First-principles data

UCuP2 (I4/mmm) by HSE06 hybrid DFT (remark: doubtful: it includes the strain energy of another functional's geometry) => formation enthalpy -0.91 eV/atom
Sr2CaBr6 (C2/m), +1.5% uniaxial strain along [001] by PET-OMAD-S+D3(BJ) (machine-learned potential) => average volume per atom 31.7 Å3/atom
Nb2Os3Sn2 (R3m), -2% uniaxial strain along [0001] by r2SCAN meta-GGA => average volume per atom 17.7 Å3/atom
Zr4VCrN6 (No. 12) by MACE-MPA-0 (machine-learned potential) => wavenumber of the lowest-lying optical phonon at the Brillouin zone centre (negative if imaginary) 72.64 cm⁻¹
InAl2B5N8 (No. 156) by r2SCAN+D3(BJ)-ATM => average volume per atom 11.1 Å3/atom
MgZrPd2 (Cmmm), +3% biaxial strain in the (100) plane by DFT-LDA => average DOS within approximately ±0.2 eV of the Fermi level 0.700 states/eV per atom
CsKNa2Mg4As4 (No. 107) by HSE06 hybrid DFT => density ρ 3.099 g/cc, mean nearest-neighbor separation 2.919 angstrom, a-axis length 6.308 angstrom, cell parameter along the c axis 16.56 angstrom, average distance from the As site to its 4 nearest neighbors 2.701 angstrom
V2Cu (Fmmm), +1.6% biaxial strain in the (001) plane by MACE-MPA-0 (machine-learned potential) => average volume per atom 13.0 Å3/atom
Co2Ag2Cu3 (No. 160) by DFT-LDA (remark: doubtful: it includes the strain energy of another functional's geometry) => formation enthalpy 0.29 eV/atom
MgZnSe2 (R3m), +0.8% biaxial strain in the (10-10) plane by DFT (PBEsol) => CBM effective mass 0.13 m_e
C7F5N (No. 7) by r2SCAN+D3(BJ) => average volume per atom 12.6 Å3/atom [experiment: C7F5N (Cmce): volume 12.91 Å³/atom (180 K, diffraction)]
SrCa3Cu4 (P3m1), -1% uniaxial strain along [1-100] by HSE06 hybrid DFT => average DOS within approximately ±0.2 eV of the Fermi level 0.441 states/eV per atom
CaLaCu2Pb2 (No. 164) by vdW-DF3-opt1 => calculated band gap E_g 0.00 eV
CrSn4C5 (No. 156) by r2SCAN+rVV10 => reflectance at 589 nm 29.58 %, refractive index at a wavelength of 589 nm 3.275, Im(ñ) at 589 nm 0.572, refractive index at a wavelength of 193 nm 2.290, Im(ñ) at 193 nm 2.175
Ir2NiCu2Al5 (No. 8), -1.5% biaxial strain in the (010) plane by HSE12s => calculated band gap E_g 0.00 eV
MgInSnP (P4mm) by r2SCAN meta-GGA => average volume per atom 25.8 Å3/atom
SrHgS2O8 (No. 148) by DFT (PBEsol) => calculated smallest direct gap 3.287 eV
Co2B (P63/mmc) by r2SCAN+SOC => average DOS within approximately ±0.2 eV of the Fermi level 0.399 states/eV per atom, largest local magnetic moment (spin contribution) 1.329 Bohr magnetons, max. abs. orbital moment on a single atom 0.045 Bohr magnetons [experiment: Co2B (I4/mcm): ordered moment 0.764 μB (for Co, saturation magnetization)]
CaAl2S4 (No. 97) by HSE06 hybrid DFT => calculated smallest direct gap 4.830 eV [experiment: CaAl2S4 (Fddd): band gap 4.83 eV (single crystal, 13 K, optical absorption)]
Sr3Ga2O6 (I4/mmm) by r2SCAN meta-GGA => formation enthalpy -2.68 eV/atom
BaPbRuGe2 (No. 107) by PBEsol+DMFT => long-time d-shell moment in the paramagnet (maximum over sites) 0.142 Bohr magnetons, largest instantaneous d-shell magnetic moment 1.455 Bohr magnetons, mass enhancement m*/m 1.103
MnCo3Ni12 (No. 123) by PET-OMat-S (machine-learned potential) => compression modulus 186 GPa
Cu2ZnO4 (No. 88), +2.4% biaxial strain in the (001) plane by DFT (PBEsol) => average volume per atom 9.9 Å3/atom
LiTcO4 (No. 63) by r2SCANh => energy at which optical absorption first reaches 10 per micrometre 4.718 eV, reflectance at 589 nm 12.94 %, refractive index at a wavelength of 589 nm 2.124, Im(ñ) at 589 nm 0.000, refractive index at a wavelength of 193 nm 1.415, Im(ñ) at 193 nm 0.818